DFT results

According to DFT-r2SCAN, Rb2PtF6 (P-3m1) has an enthalpy of formation of -2.39 eV atom⁻¹. At the DFT-PBEsol level, intermetallic Co3Sn2 (R-3m) (+4.5% biaxial strain parallel to (0001)) shows a unit-cell parameter a of 5.446 Å, a unit cell dimension c of 18.24 Å, a ρ of 8.808 g/cc, an average nearest-neighbor distance of 2.538 Å, a minimum first-shell distance around Co of 2.492 Å and a longest Co bond length in the first coordination shell of 2.867 Å. At the DFT-PBEsol level, PbCd5S2Se4 (Cm) (remark: doubtful) shows a hole effective mass mh* harmonically averaged over directions of 0.899 mₑ. According to DFT-r2SCAN, a two-dimensional (2D) nanosheet of NbSSe (+3% equibiaxial in-plane strain) (remark: without LO-TO splitting) has an ω_max(Γ) of 348 cm⁻¹. At the GW (G0W0 from PBEsol) level, barium titanate (Amm2) (+2.4% biaxial strain parallel to (100)) shows a computed VBM–CBM gap of 4.44 eV. Measurements on unstrained BaTiO3 (perovskite) find a band gap of 3.4 eV (thermal gap (electron-hole ionisation enthalpy), extrapolated to 0 K). According to PET-OMat-S (machine-learned potential), the strontium manganese iron oxide Sr2MnFeO6 (Fm-3m) has a wavenumber of the lowest-lying optical phonon at the Brillouin zone centre (negative if imaginary) of -27.32 cm⁻¹. At the DFT-r2SCAN level, intermetallic AgSn (Pmmn) (remark: doubtful: it relaxed to a cell whose proportions differ from the given one's by over 8%; without LO-TO splitting) shows an ω_max(Γ) of 123 cm⁻¹. At the DFT-PBE level, platinum monogermanide (F-43m) shows a volume of 22.3 Å³/atom. As measured, PtGe (Pnma) has a volume of 16.08 Å³/atom (diffraction). At the DFT-r2SCAN level, the rubidium copper telluride RbCu4Te3 (P4/mmm) (+1.5% biaxial strain parallel to (001)) shows a computed VBM–CBM gap of 0.00 eV. According to DFT-PBE, GaIn2BP4 (Pm) (+3% shear strain between [010] and [001]) has an average nearest-neighbor distance of 2.228 Å, a minimum first-shell distance around Ga of 2.353 Å and a longest Ga bond length in the first coordination shell of 2.564 Å. At the DFT-r2SCAN level, the tungsten molybdenum carbide W4MoC5 (Cm) (at 10 GPa) shows an electronic density of states near the Fermi level (within about 0.2 eV) of 0.145 states/eV per atom. At the PBE+D3(BJ) level, WMoS2Se2 (P-6m2) (remark: without LO-TO splitting) shows an ω_max(Γ) of 424 cm⁻¹. At the DFT-PBEsol level, the cesium sodium nickel fluoride CsNaNiF4 (I4mm) shows an enthalpy of formation of -2.21 eV atom⁻¹. According to WC, intermetallic RuPt (P4/mmm) (ε_biax = +1.6% in the (001) plane, all other strains zero) (remark: without LO-TO splitting) has an ω_max(Γ) of 194 cm⁻¹. According to HSEsol, antimony telluride (C2/c) (at 2 GPa) has a computed VBM–CBM gap of 0.00 eV. As measured, Sb2Te3 (tetradymite, R-3m) at ambient pressure has a band gap of 0.3 eV (298 K). According to DFT-PBE, H4CoO2BrCl (Cm) (spins alternating (001) planes) has a maximum spin magnetic moment on a single atom of 2.544 Bohr magnetons and an E − E(FM start) of 8.11 meV per Co atom. At the SevenNet-l3i5+D3(BJ) (machine-learned potential) level, Hf2GeSiO8 (I-4) shows a Hill shear modulus of 93.30 GPa, a Hill-averaged Young's modulus of 247.2 GPa, a second-order elastic constant C11 of 391.9 GPa, a second-order elastic constant C12 of 189.3 GPa, a second-order elastic constant C13 of 156.4 GPa and a second-order elastic constant C33 of 341.6 GPa. According to DFT-PBE, a sheet of CdNiTiTe4 (+1.5% biaxial strain in its plane) has a computed VBM–CBM gap of 0.00 eV. At the PBE+U level, intermetallic Lu2GdNi6Al9 (P6/mmm) shows a maximum spin magnetic moment on a single atom of 6.930 Bohr magnetons. At the DFT (LDA) level, intermetallic La2Pt3Pd3 (P-4m2) shows a computed VBM–CBM gap of 0.00 eV. According to GFN1-xTB (tight binding), the indium gallium aluminum nitride In4GaAlN6 (P3m1) (-1% [11-20] uniaxial strain) has an elastic strain energy of 0.445 meV atom⁻¹ and a uniaxial stress (tension positive) of -0.924 GPa. According to DFT-PBE, TlInSeTe (Ima2) has a volume of 32.6 Å³/atom. At the DFT-r2SCAN level, TaVNbCN2 (Amm2) (-1.5% biaxial strain parallel to (010)) shows a longest Ta bond length in the first coordination shell of 2.167 Å and an ε⊥ (normal to the (010) plane) of 1.053 %. At the PET-OMAD-S (machine-learned potential) level, Sn3P4 (P63/m) shows a volume of 28.6 Å³/atom.